First-principles data

GW (G0W0@PBE) predicts that Al2O3 [R-3] (-3% biaxial strain in the (0001) plane) has a theoretical direct band gap of 8.961 eV. In the lab, unstrained Al2O3 (R-3c) shows a band gap of 8.8 eV. PBEsol gives GeBi2SeTe3 [Imm2] a volume of 32 Å^3/atom. PBEsol gives a sheet of Sb2Se2Te (+0.8% biaxial strain in its plane) (remark: doubtful) a conduction band minimum below the vacuum level of 4.9 eV. PET-MAD-S 1.6 (machine-learned potential) predicts that SiC [P3m1] (-2.4% biaxial strain in the (10-10) plane) has a volume of 10 Å^3/atom. When unstrained SiC (R3m) is measured, the volume is 10.33 Å³/atom (diffraction). LDA gives YScAlN3 [Imm2] a volume of 11 Å^3/atom. SevenNet-l3i5 (machine-learned potential) predicts that SiS2 [P6222] has a volume of 28 Å^3/atom. Measurements on SiS2 (I-42d) find a volume of 21.34 Å³/atom (diffraction). PBEsol predicts that Hf2ZrNbN4 [Cmmm] (-4.5% uniaxial strain along [001], other dimensions held) has a N(E) within ~0.2 eV of EF of 0.330 states/eV per atom, an E_strain of 39.62 meV/atom and a σ (uniaxial, tension positive) of -26.49 GPa. LDA predicts that YGa5N6 [P-3m1] has a theoretical Eg of 0.4 eV. Stillinger-Weber (force field) gives ordered HgS0.875Se0.125 [P3m1] a B0 of 66 GPa. PBEsol predicts that PdAu4 [C2/m] (-3% biaxial strain parallel to (010)) has an a-axis length of 9.148 Å, a cell parameter along the b axis of 3.065 Å, a lattice parameter c of 6.745 Å, a ρ_calc of 18.19 g/cc, an average nearest-neighbour interatomic distance of 2.759 Å and a shortest Pd–neighbor distance in the first coordination shell of 2.773 Å. PBEsol predicts that ordered MoZr0.5Ti0.5N2 [Pmm2] has a volume of 10 Å^3/atom. r2SCAN gives NbWCr2N2 [P4/nmm] (-1.5% biaxial strain in the (100) plane) a theoretical Eg of 0.0 eV. LAK predicts that BeTeO4 [I-4] (remark: without LO-TO splitting) has a highest optical phonon frequency at Γ of 848 cm-1. PBE predicts that K2SbNbO6 [P4/mmm] has a volume of 13 Å^3/atom. PBEsol gives HfZrO4 [Pmmn] (+1% biaxial strain in the (001) plane) an a-axis length of 3.605 Å, a cell parameter along the b axis of 3.605 Å, a lattice parameter c of 10.27 Å, a ρ_calc of 8.307 g/cc, an average nearest-neighbour interatomic distance of 2.076 Å and a shortest Zr–neighbor distance in the first coordination shell of 2.081 Å. LAK predicts that ordered Sn0.5Si0.5O2 [P-421m] has a mh* (harmonic average over directions) of 1.599 m₀. PET-OMAD-S (machine-learned potential) predicts that ReAl6 [Cmcm] has a volume of 16 Å^3/atom. PBE gives ordered Ga0.75Al0.25P0.5As0.5 [Cm] (ε_[001] = +0.75%, uniaxial) a lowest optical phonon frequency at Γ (imaginary shown as negative) of 65.71 cm-1. PBEsol gives α-ZrSi [Pnma] (-0.8% biaxial strain in the (001) plane) an a-axis length of 6.893 Å, a cell parameter along the b axis of 3.745 Å, a lattice parameter c of 5.301 Å, a ρ_calc of 5.792 g/cc, an average nearest-neighbour interatomic distance of 2.574 Å and a shortest Si–neighbor distance in the first coordination shell of 2.446 Å. Experimentally, ZrSi (Pnma) has a = 6.968, b = 3.778, c = 5.291 Å (diffraction, on the paper's own axes). Experimentally, unstrained ZrSi (B27, Pnma) has a density of 5.69 g/cm³ (calculated from X-ray cell). HSE03 predicts that ordered Mg0.4Zn0.6O [Imm2] has a theoretical Eg of 2.9 eV. When Mg0.4Zn0.6O (alloy, wurtzite, P63mc) is measured, the optical gap is 4.35 eV (film, 298 K, approximate, excitonic absorption edge, barrier layers, optical transmittance). PET-MAD-S 1.6 (machine-learned potential) predicts that LaAgZn [P-6m2] (ε_[11-20] = -1%, uniaxial) has an E_strain of 0.357 meV/atom and a σ (uniaxial, tension positive) of -0.459 GPa. PBE gives RbPbI2Br [P4/mmm] a mh* (harmonic average over directions) of 0.090 m₀. PBEsol gives AsTe [Fm-3m] (ε_[111] = +0.8%, uniaxial) an E_strain of 0.062 meV/atom and a σ (uniaxial, tension positive) of 0.211 GPa. AM05 predicts that 2H-aluminum monophosphide (fixed GaP cell) has a mh* (harmonic average over directions) of 0.455 m₀.